Computed values

At the DFT (PBEsol) level, KO3Ta (Pm-3m) (under biaxial strain of -1.2% in the (001) plane) shows a mass per unit volume of 7.147 g/cm3, a mean NN distance of 2.141 Å, a shortest Ta–neighbor distance in the first coordination shell of 1.971 Å, a longest Ta bond length in the first coordination shell of 2.004 Å and a strain perpendicular to the (001) plane of 0.424 %. In the lab, unstrained KO3Ta (cubic perovskite, Pm-3m) shows a density of 7.012 g/cm³.
According to Stillinger-Weber (force field), S3Se2Zn5 (R3m) (sheared by +1.5% between the [0001] and [1-100] axes) has a strain energy per atom of 0.474 meV atom⁻¹ and a shearing stress (τ) of 0.471 GPa.
According to PW91, NbO6Sr2Ti (I4/m) has a theoretical E_gap of 0.00 eV.
According to DFT (PBEsol), layered perovskite MoO4Sr2 has a mean density of states in a window of roughly ±0.4 eV centred on EF of 0.349 states/eV per atom.
According to HSE06@PBE, monoclinic BLiO2 (at 2 gigapascals) has a theoretical direct gap Eg,dir of 7.955 eV. Measurements on BLiO2 (P21/c) at ambient pressure find an optical gap of 7.56 eV (vacuum-UV transmission cutoff).
At the rSCAN level, GeSi (Pmma) (under biaxial strain of -2% in the (100) plane) shows a strain energy per atom of 11.05 meV atom⁻¹ and an average in-plane stress (tensile positive) of -4.203 GPa.
At the PET-MAD-S 1.6 (machine-learned potential) level, FeSi-type OsSi shows an average volume per atom of 13.4 Å^3/atom. When it is measured, the volume is 13.22 Å³/atom (diffraction).
According to DFT-LDA, CuGeO2 (P4/nmm) (at 2.5 gigapascals) has a mean density of states in a window of roughly ±0.2 eV centred on EF of 0.371 states/eV per atom.
According to r2SCAN meta-GGA, FeVSi2 (P21) has a mean density of states in a window of roughly ±0.2 eV centred on EF of 0.729 states/eV per atom.
At the DFT-LDA level, NaAg2PS4 (P-42c) (remark: doubtful) shows a directionally averaged hole effective mass (harmonic mean) of 1.117 m₀.
According to DFT (PBE), Ti3TaSi8 (C222) has a formation energy from the elements of -0.54 eV per atom.
According to r2SCAN meta-GGA, O14SnTi3Y4 (R-3m) (remark: doubtful) has a directionally averaged hole effective mass (harmonic mean) of 1.142 m₀.